{"formula": "sinoite (Si2N2O)", "case": "uniaxially strained by -1% along [001]", "expt.": "unstrained Si2N2O (Cmc21): volume 11.81 Å³/atom (diffraction)", "xc": "PET-OMat-S (machine-learned potential)", "volume [Å³/atom]": 12.1}
{"formula": "MgTiIrGa", "sg": "F-43m", "case": "uniaxially strained by +1% along [111]", "xc": "HSE06", "lattice parameter a [angstrom]": 6.202, "mass density [g/cm^3]": 9.303, "average distance from each atom to its closest neighbor [angstrom]": 2.676, "minimum first-shell coordination distance d_min of Ti [angstrom]": 2.674, "longest center-to-vertex distance in the Ti coordination polyhedron [angstrom]": 2.719, "mean strain normal to the load axis [%]": -0.206}